When Li$_{2}$RuGe in F$\bar{4}$3m is calculated with PBEsol, the volume is 12.7 Å³ per atom. We ran r²SCAN on Rb$_{2}$ZrF$_{6}$ in P$\bar{3}$m1 and found that its calculated least direct gap is 7.62 eV. We ran r²SCAN on the (211) face of LaMo$_{3}$B$_{3}$ in Pm$\bar{3}$n and found that its work function is 3.42 eV. When −1.1%-strained GaSb with one Hg atom knocked off its site is calculated with PBEsol, the pair's relaxation volume is -15.2 Å³. When Na$_{2}$Ca$_{2}$Eu in P$\bar{3}$m1 is calculated with r²SCAN, the volume is 41.8 Å³ per atom. As measured, ZrS (P4/nmm) has a volume of 19.88 Å³/atom (diffraction). We ran PBE on rock-salt ZrS in Fm-3m and found that its volume is 17.9 Å³ per atom. When GaSb with an AlSb content of 12% and zinc doping of 10^19.8 cm⁻³, for a growth temperature of 550 °C and an anion share of 1 is calculated with VASP (PBEsol), the log10 of the holes per cm³ is 19.80, the acceptor level is 0.0129 eV, the log10 of the compensating charge per cm³ is 14.65, the log10 of the solubility per cm³ is 20.71 and the supersaturation is -0.532 eV. We ran our DFT code (PBE) on La/AlP(2 ML)/GaP(110) and found that its electron barrier is 1.42 eV, its log10 of the density of mid-gap states is 13.48 per eV and cm², its work of separation is 2.07 J/m² and its pinning slope S is 0.11. We ran VASP (PBE) on F/Si(111) at −1.2% strain and found that its grafting energy is -0.837 eV per site. When the copper (111) facet at a temperature of 165 °C, a pressure of 100 Pa and a strain of −1% is calculated with VASP (RPBE), the lowest exchange energy with the second layer is 0.00 eV, the barrier of O + H is 1.04 eV, the barrier of OH + H is 0.84 eV and the log10 of the cleaning time in seconds is 1.23. We ran our DFT code (rVV10) on silica ferrierite with 0 Ge and zinc sited at framework gallium and found that its binding of CO is 65.1 kJ/mol, its binding of CO2 is 62.8 kJ/mol, its density is 2.02 g/cm³ and its largest sphere that passes is 3.4 Å. We ran r²SCAN on Ho2O2Se in P-3m1 (remark: 4f levels left out) and found that its calculated band gap is 2.52 eV.